DFT results

mBJ predicts that barium lead zirconium oxide (BaPbZr2O6) in No. 8 ((100) biaxial strain, ε = -0.75%) has an electron effective mass m* of 0.73 mₑ. GGA-PBEsol predicts that FeSi-type ruthenium monosilicide in No. 198 has a calculated minimum vertical band gap of 0.318 eV. As measured, RuSi (P213) has a band gap of 0.31 eV (activated resistivity). GGA-PBEsol gives GeSi2N4 in Cc (-3% biaxial strain in the (001) plane, other dimensions held) (remark: doubtful) a directional harmonic mean hole mass ⟨1/m_h*⟩⁻¹ of 1.253 mₑ. GGA-PBE gives lithium silver iridium oxide (LiAg3Ir2O6) in No. 12 ([010] axis strained uniaxially by -1%) a D(E) averaged from about 0.4 eV below to about 0.4 eV above E_F of 0.482 states/eV per atom, a spin polarization P close to the Fermi level of -41.09 %, a maximum local spin moment of 0.618 μB, a strain energy per atom of 0.404 meV per atom and a σ_uniaxial (tensile > 0) of -0.838 GPa. GGA-PBEsol gives hafnium tantalum nitride (HfTaN2) in No. 187 a mean atomic volume of 10.9 Å^3/atom. PBE+D3(BJ) predicts that Bi4Te3SSe2 in No. 6 ([001] axis strained uniaxially by -1%) has a lattice constant a of 7.372 Å, a cell length b of 4.264 Å, a c lattice constant of 9.953 Å, a mass per unit volume of 7.714 g/cm³, an avg. NN distance r_NN of 2.916 Å and a shortest bond length from Bi to its first coordination sphere of 2.739 Å. GGA-PBE predicts that HfNb4C2N3 in No. 166 has a calculated electronic band gap of 0.00 eV. GGA-PBEsol gives hexagonal gadolinium sesquioxide in No. 164 ((0001)-plane biaxial strain: +1%, cell clamped out of plane) a maximum local spin moment of 6.779 μB, a strain energy per atom of 2.940 meV per atom and a ⟨σ_∥⟩ (tension positive) of 3.724 GPa. GGA-PBE gives K3NaCu4Mo4N8 in No. 119 (P = 3 GPa) a mean atomic volume of 15.8 Å^3/atom. GGA-PBE predicts that SnGeO4 in No. 13 ((001) biaxial strain, ε = -1%) has an electron effective mass m* of 0.18 mₑ. SCAN gives platinum palladium silicide (PtPdSi2) in No. 31 a D(E) averaged from about 0.2 eV below to about 0.2 eV above E_F of 0.219 states/eV per atom. LDA predicts that lead zirconate titanate 50/50 (Pb2ZrTiO6) in No. 123 has a directional harmonic mean hole mass ⟨1/m_h*⟩⁻¹ of 0.414 mₑ.